formula & symmetry & method & atomic volume [Å³ per atom] & measured \\
\hline
Na$_3$YIn$_2$S$_6$ & C2/m & PET-OMAD-S (machine-learned potential) & 21.3 & - \\
ZrSnS$_2$Se$_2$ & Pm & PET-OMat-S+D3(BJ) (machine-learned potential) & 23.9 & - \\
Si$_3$CGe$_2$ & Imm2 & PET-MAD-S 1.6 (machine-learned potential) & 16.9 & - \\
Si$_7$Ge & P$\bar{4}$3m & DFT-LDA & 19.8 & - \\
VW3 & Cmmm & r2SCAN meta-GGA & 15.3 & - \\
TaSnSe$_4$ & P2/m & vdW-DF-C09 & 24.9 & - \\
In$_2$AlGaP$_3$As & Cm & r2SCAN meta-GGA & 23.5 & - \\
Sn$_2$S$_3$Se & C2/m & PET-MAD-S 1.6+D3(BJ) (machine-learned potential) & 23.8 & - \\
Cd2HF3 & Pn-3m & r2SCAN meta-GGA & 12.8 & - \\
Li3Ga2 & R-3m & PET-OMAD-S (machine-learned potential) & 14.7 & volume 15.30 Å³/atom (diffraction) \\
In4BP5 & Cm & DFT (PBE) & 22.9 & - \\
NaLi$_5$CdCl$_8$ & Immm & DFT (PBE) & 19.9 & - \\
Ba$_2$Sr$_2$HfNbTi$_2$O$_{12}$ & P$\bar{4}$m2 & MACE-MPA-0 (machine-learned potential) & 13.6 & - \\
CuPt-ordered InGaP2 & R3m & DFT (PBE) & 23.6 & - \\
ScInO$_3$ & R3c & SevenNet-l3i5+D3(BJ) (machine-learned potential) & 12.4 & - \\
Sc$_2$GaAl & Cmmm & DFT (PBE) & 19.2 & - \\